First-principles data

LMBJ run on CuAlO2 (Pna21) finished: electron effective mass m* = 0.66 m₀
r²SCAN run on In3GaP2As2 (Amm2) finished: volume per atom = 25.6 A^3/atom
r²SCAN run on Mg2ScCu (P4mm, tetragonal) finished: E_form = -0.12 eV/atom
PET-OMat-S (machine-learned potential) run on Ti2V4CN5 (P3m1) finished: bulk modulus B = 310 GPa
GGA-PBEsol run on Rb2ZrCl2Br4 (C2/m), -2% uniaxial strain along [010] finished: static εr = 10.3
HSE run on AgGaO2 (I-42d), -2.4% uniaxial strain along [110] finished: volume per atom = 13.6 A^3/atom; vs experimental value: unstrained AgGaO2 (Pna21): volume = 13.59 Å³/atom (293 K, diffraction)
HSE run on PtAgCu (I4mm, tetragonal) finished: volume per atom = 14.8 A^3/atom
vdW-DF-C09 run on CaLaIrCu (Amm2, orthorhombic) finished: lowest zone-center optical phonon frequency (negative if imaginary) = 91.19 1/cm
MACE-MPA-0 (machine-learned potential) run on Cs2NaLiZn2O4 (Cm) finished: G_VRH = 16.33 GPa, Young's modulus E in the Hill approximation = 42.41 GPa, isotropic Poisson ratio (VRH) = 0.299, isotropic aggregate VP = 3.480 km/s, vt (polycrystal) = 1.863 km/s, Debye temperature (elastic) = 239.5 K
SevenNet-l3i5 (machine-learned potential) run on Rb2TeO2F4 (I4/m, tetragonal) finished: lowest zone-center optical phonon frequency (negative if imaginary) = 59.44 1/cm
MACE-MPA-0 (machine-learned potential) run on YPdAg4 (R3m, rhombohedral) finished: bulk modulus B = 91 GPa
GGA-PBEsol run on ScCo2Pb (Fm-3m, cubic) finished: volume per atom = 15.0 A^3/atom
DSH run on Cs2TiF4Cl2 (C2/m, monoclinic), (001) plane strained biaxially by -0.8% finished: calculated lowest direct band-gap energy E_dir = 8.100 eV
rev-vdW-DF2 run on Mg5Y3 (I4/mmm, tetragonal) finished: volume per atom = 25.6 A^3/atom
GGA-PBEsol run on Li2MgPbSe3S (P1, triclinic) finished: hole effective mass (harmonic mean over directions) = 0.504 m₀, G_VRH = 11.55 GPa, Young's modulus E in the Hill approximation = 30.91 GPa, isotropic Poisson ratio (VRH) = 0.338, isotropic aggregate VP = 3.331 km/s
RS-DDH run on Cu2ZnSiS4 (Pmn2_1, orthorhombic), +2.25% [001] uniaxial strain, lateral dimensions fixed finished: calculated lowest direct band-gap energy E_dir = 2.568 eV; vs experimental value: unstrained Cu2ZnSiS4 (wurtz-stannite, Pmn21): smallest direct gap = 3.32 eV (300 K)
GGA-PBEsol run on Ba4ClF7 (Pm, monoclinic) finished: lowest zone-center optical phonon frequency (negative if imaginary) = 35.35 1/cm, average high-frequency dielectric constant = 2.606, directionally averaged long-wavelength refractive index = 1.614
B3LYP run on Bi2InSbTe6 (Cm, monoclinic) finished: calculated band-gap energy = 1.02 eV
DFT-LDA run on TiSnO4 (I4_1md, tetragonal) finished: volume per atom = 11.1 A^3/atom
DFT-LDA run on Sn3GeS2Se6 (P3m1) (remark: doubtful: it includes the strain energy of another functional's geometry) finished: E_form = -0.30 eV/atom
MACE-MPA-0 (machine-learned potential) run on TaNbFe (Imma, orthorhombic) finished: lowest zone-center optical phonon frequency (negative if imaginary) = 28.91 1/cm
r²SCAN run on SrMgAsCl (R3m, rhombohedral) finished: electron effective mass m* = 0.25 m₀
GGA-PBEsol run on BeLiVO4 (I-4, tetragonal) finished: bulk modulus B = 59 GPa
PET-OMAD-S (machine-learned potential) run on GaAl5Sb3As3 (P3m1, trigonal) finished: G_VRH = 29.10 GPa, Young's modulus E in the Hill approximation = 74.43 GPa, elastic stiffness c11 = 95.06 GPa, elastic stiffness c12 = 38.86 GPa, elastic stiffness c13 = 30.38 GPa, elastic stiffness c33 = 116.0 GPa
r²SCAN run on InGa3AlP5 (Imm2, orthorhombic) finished: E_form = -0.52 eV/atom
HSE run on C15 NbCr2, (001) plane strained biaxially by +1.5% finished: lowest zone-center optical phonon frequency (negative if imaginary) = 194.8 1/cm
HSE run on PdNi2AgSn2 (Cmmm, orthorhombic) finished: volume per atom = 17.9 A^3/atom
optB88-vdW run on ordered Sc0.5Al0.5N (R3m, rhombohedral) finished: volume per atom = 12.5 A^3/atom
GGA-PBEsol run on Ba2Ag6SnPb (Amm2, orthorhombic) (remark: doubtful: the cell and its end members may not have kept one structure) finished: E_mix (ref. BaAg3Sn and BaAg3Pb, both I4mm) = -4.127 meV/atom
MS2 run on W3Te4 (P6_3/m, hexagonal) finished: volume per atom = 22.9 A^3/atom
GGA-PBEsol run on Pd3RhCo6 (Amm2) finished: N(E) within ~0.4 eV of EF = 1.180 states/eV per atom, spin polarization around the Fermi energy = -48.19 %, G_VRH = 99.83 GPa, Young's modulus E in the Hill approximation = 261.1 GPa, highest Gamma-point phonon wavenumber of the calculated cell = 262.2 1/cm, highest spin moment of any atom = 1.887 μ_B
GGA-PBEsol run on Cd2Sn2S3Se (R3m, rhombohedral) finished: mass per unit volume = 5.941 g/cm³, mean nearest-neighbour (NN) spacing = 2.782 Å, lattice parameter along the a axis = 3.989 Å, unit-cell edge length c = 38.79 Å, ⟨dNN⟩ (Cd site, 6-fold coordination) = 2.756 Å